Calculated properties

InCrF3 (I4/mcm, #140) | r²SCAN+U | largest atomic moment: 3.09 μB | magnetisation: 0.00 T | lead of parallel spins over the best other order: -4 meV per magnetic atom
BaCaMn2O6 (P-62c, #190) | r2SCAN meta-GGA | largest atomic moment: 2.39 μB | magnetisation: 0.00 T | lead of parallel spins over the best other order: -97 meV per magnetic atom
CrClF (Pmmn) | GGA-PBE | largest atomic moment: 3.09 μB | magnetisation: 0.00 T | lead of parallel spins over the best other order: -23 meV per magnetic atom
Cr3F7 (Cmcm) | r²SCAN+U | largest atomic moment: 2.95 μB | magnetisation: 0.00 T | lead of parallel spins over the best other order: -42 meV per magnetic atom
UVN2 (Pnma, #62) | GGA-PBE | largest atomic moment: 0.82 μB | magnetisation: 0.24 T | size of the spin polarisation at Fermi level: 52 % | lead of parallel spins over the best other order: 4 meV per magnetic atom
CuFeO(PO4) (C2/c, #15) | r²SCANh | largest atomic moment: 4.02 μB | magnetisation: 0.00 T | lead of parallel spins over the best other order: -57 meV per magnetic atom
CuFeF6 (P2/c, #13) | r²SCAN+U | largest atomic moment: 4.02 μB | magnetisation: 0.00 T | lead of parallel spins over the best other order: -181 meV per magnetic atom
KFe(SeO4)2 (C2/m, #12) | r²SCAN+U | largest atomic moment: 4.03 μB | magnetisation: 0.00 T | lead of parallel spins over the best other order: -9 meV per magnetic atom
CsMn4AsSe3 (Amm2) | r2SCAN meta-GGA | largest atomic moment: 4.04 μB | magnetisation: 0.00 T | lead of parallel spins over the best other order: -411 meV per magnetic atom
CoNb3S6 (P6322, #182) | r2SCAN meta-GGA | largest atomic moment: 2.12 μB | magnetisation: 0.16 T | size of the spin polarisation at Fermi level: 42 % [measured: ordered moment = 1.96 μB (single crystal, for Co, single-crystal neutron diffraction)]
BaMn4Sn2 (P42/mnm, #136) | r2SCAN meta-GGA | largest atomic moment: 4.16 μB | magnetisation: 0.00 T | size of the spin polarisation at Fermi level: 0.0 % | lead of parallel spins over the best other order: -104 meV per magnetic atom
EuRhSi (I41md, #109) | r2SCAN meta-GGA | largest atomic moment: 6.68 μB | magnetisation: 0.00 T | size of the spin polarisation at Fermi level: 0.0 % | lead of parallel spins over the best other order: -13 meV per magnetic atom
Li2Mg5Ni3O10 (P-1, #2) | r2SCAN meta-GGA | largest atomic moment: 1.61 μB | lead of parallel spins over the best other order: -3 meV per magnetic atom
RbMnO2 (I-42d, #122) | r²SCAN+U | largest atomic moment: 3.37 μB | magnetisation: 0.69 T | size of the spin polarisation at Fermi level: 100 % | lead of parallel spins over the best other order: 14 meV per magnetic atom
Li3Co5O10 (C2/m, #12) | r²SCAN+U | largest atomic moment: 1.02 μB | magnetisation: 0.00 T | lead of parallel spins over the best other order: -18 meV per magnetic atom
Pa2VO6 (C2/m, #12) | r²SCAN+rVV10 | largest atomic moment: 2.11 μB | magnetisation: 0.00 T | size of the spin polarisation at Fermi level: 0.0 % | lead of parallel spins over the best other order: -6 meV per magnetic atom
PaUTiO6 (Pc, #7) | GGA-PBE | largest atomic moment: 1.71 μB | magnetisation: 0.31 T | size of the spin polarisation at Fermi level: 100 % | lead of parallel spins over the best other order: 19 meV per magnetic atom
Na5Mn6Sb4As2 (Cmm2) | r2SCAN meta-GGA | largest atomic moment: 4.00 μB | magnetisation: 0.00 T | size of the spin polarisation at Fermi level: 0.0 % | lead of parallel spins over the best other order: -276 meV per magnetic atom
Ag3Mo3F22 (P4/m, #83) | r²SCAN+U | largest atomic moment: 0.33 μB | magnetisation: 0.02 T | size of the spin polarisation at Fermi level: 100 % | lead of parallel spins over the best other order: 10 meV per magnetic atom
LiMo2O4 (P21, #4) | r²SCAN+U | largest atomic moment: 1.67 μB | magnetisation: 0.72 T | lead of parallel spins over the best other order: 1 meV per magnetic atom
BaPd3O6 (C2/m, #12) | r²SCAN+rVV10 | largest atomic moment: 1.21 μB | magnetisation: 0.00 T | lead of parallel spins over the best other order: -7 meV per magnetic atom
rock-salt MnO (Fm-3m, #225) | r²SCAN+U | largest atomic moment: 4.27 μB [measured: ordered moment = 5 μB (for Mn, neutron diffraction)]
SrMnSb2 (Pnma, #62) | r²SCAN+rVV10 | largest atomic moment: 4.13 μB | magnetisation: 0.00 T | size of the spin polarisation at Fermi level: 0.0 % | lead of parallel spins over the best other order: -333 meV per magnetic atom [measured: ordered moment = 4 μB (orthorhombic Pnma, single crystal, for Mn, 80 K, single-crystal neutron diffraction)]
Ba2YbSbO6 (Fm-3m, #225) | r2SCAN meta-GGA | largest atomic moment: 0.93 μB
LiFeSe2 (Pna21, #33) | r²SCAN+rVV10 | largest atomic moment: 3.49 μB | magnetisation: 0.00 T | lead of parallel spins over the best other order: -451 meV per magnetic atom
Fe2VO4 (R3m) | r²SCAN+U | largest atomic moment: 3.72 μB | magnetisation: 0.77 T | lead of parallel spins over the best other order: -73 meV per magnetic atom [measured: Fe2VO4 (spinel, Fd-3m): saturation moment per atom = 0.103 μB (4.2 K, at 11 kG, vibrating coil magnetometer)]
CsKNi2F6 (P4/mmm, #123) | r²SCAN+U | largest atomic moment: 1.75 μB | lead of parallel spins over the best other order: -59 meV per magnetic atom
MnFeIr4 (P4mm) | r2SCAN meta-GGA | largest atomic moment: 3.44 μB | magnetisation: 0.00 T | size of the spin polarisation at Fermi level: 0.0 % | lead of parallel spins over the best other order: -232.2 meV per magnetic atom
Ba2NiTcO6 (Fm-3m) | r²SCAN+U | largest atomic moment: 1.73 μB | magnetisation: 0.27 T | size of the spin polarisation at Fermi level: 100 % | lead of parallel spins over the best other order: 12.7 meV per magnetic atom
Cu3TiTe2 (R-3m, #166) | HSE06+D3 | largest atomic moment: 0.78 μB | magnetisation: 0.09 T | lead of parallel spins over the best other order: 14 meV per magnetic atom
MnWO4 (Cc, #9) | r²SCAN+U | largest atomic moment: 4.07 μB | magnetisation: 0.00 T | lead of parallel spins over the best other order: -12.6 meV per magnetic atom [measured: MnWO4 (wolframite, monoclinic P2/c): ordered moment = 4.5 μB (for Mn, 9 K, neutron diffraction)]
MnBe4Zn (F-43m, #216) | r2SCAN meta-GGA | largest atomic moment: 3.29 μB | magnetisation: 0.65 T | size of the spin polarisation at Fermi level: 12 % | lead of parallel spins over the best other order: 54.4 meV per magnetic atom